Task: estimate the hybrid DFT (HSE06) result for AgScSrTe3 (P21/m) (remark: doubtful: it includes the strain energy of another functional's geometry).
Answer: ΔH_f -1.31 eV/atom

Q: What does DFT-PBEsol give for Fr2AsOF5 (I4mm) (-0.8% uniaxial strain along [110])?
A: The m_e* is 0.75 m_e.

Experiment gives SnFe3 (P63/mmc) a volume of 13.98 Å³/atom (diffraction).
Q: What does hybrid DFT (HSE06) give for SnFe3 (P63/mmc) (remark: doubtful)?
A: The average volume per atom is 14.8 Å3/atom.

Task: estimate the MS1 result for CrRh6Sn (P4/mmm).
Answer: average volume per atom 14.1 Å3/atom

Q: What does DD-r²SCANH give for MgCuRbS2 (Cmme)?
A: The calculated band gap E_g is 4.13 eV.

Q: What does WC give for CaScPb6 (P4/mmm) (remark: doubtful)?
A: The mean density of states in a window of roughly ±0.2 eV centred on E_F is 0.631 states/eV per atom.

Q: What does DFT (LDA) give for Sr2RuPd3Ga4 (P-4m2) (remark: doubtful: it includes the strain energy of another functional's geometry)?
A: The ΔH_f is -0.62 eV/atom.

Task: estimate the DFT (r2SCAN) result for TaNbV2C3 (R3m).
Answer: mean density of states in a window of roughly ±0.2 eV centred on E_F 0.513 states/eV per atom

In the lab, unstrained NbSe2 (P-6m2) shows a volume of 22.24 Å³/atom (diffraction).
Q: What does r²SCAN+D3(BJ) give for NbSe2 (P63/mmc) (-1.5% uniaxial strain along [1-100])?
A: The average volume per atom is 21.5 Å3/atom.

Task: estimate the DFT (r2SCAN) result for NiSr3O (Pm-3m).
Answer: mean density of states in a window of roughly ±0.2 eV centred on E_F 0.526 states/eV per atom, G_H 24.72 GPa, Hill-averaged Young's modulus 62.72 GPa, elastic stiffness c11 81.81 GPa, elastic stiffness c12 26.94 GPa and elastic stiffness c44 23.05 GPa

Task: estimate the vdW-DF3-opt2 result for Ca2SiO4 (I4/mmm) (pressure: 16 GPa).
Answer: calculated band gap E_g 4.28 eV

Q: What does RPA@r²SCAN give for PdSe2 (P63/mmc)?
A: The energy relative to the 1T phase is 294.8 meV atom⁻¹.

Task: estimate the DFT (r2SCAN) result for Ni2WSi3 (Pmc21) ((100) biaxial strain, ε = +1.5%).
Answer: calculated band gap E_g 0.00 eV

Q: What does DFT-PBEsol give for In2Cd2AuIr (P4/mmm)?
A: The calculated band gap E_g is 0.00 eV.

Q: What does DFT-PBEsol give for MoMgF6 (P-31c)?
A: The compression modulus is 28 GPa.

Q: What does DFT (r2SCAN) give for Sr6SnSiO2 (P4/mmm)?
A: The ρ_calc is 4.417 g/cm3, the average nearest-neighbor distance is 2.757 angstrom, the cell parameter a is 7.211 angstrom, the lattice parameter c is 5.093 angstrom and the mean bond length between the Sr site and its 2 nearest neighbours is 2.549 angstrom.